Compound; Symmetry; Functional; Volume [Å³ per atom]; observed
chalcopyrite ZnSnP2; I-42d; LAK; 23.6; -
γ-Si3N4; -; BEEF-vdW; 8.4; Si3N4 (P63/m): volume 10.39 Å³/atom (200 K, diffraction)
V4KO10; Cmcm; B3LYP; 14.1; volume 13.26 Å³/atom (diffraction)
Heusler GaVNi2; -; r2SCAN; 11.8; volume 12.23 Å³/atom (diffraction)
InCl3; C2/m; rVV10; 26.8; -
rocksalt YbTe; -; vdW-DF2; 34.4; volume 32.31 Å³/atom (diffraction)
orthorhombic Sb2Se3; Pnma; rev-vdW-DF2; 27.6; volume 27.09 Å³/atom (diffraction)
rutile SnO2; P4_2/mnm; vdW-DF-cx; 12.2; volume 11.91 Å³/atom (diffraction)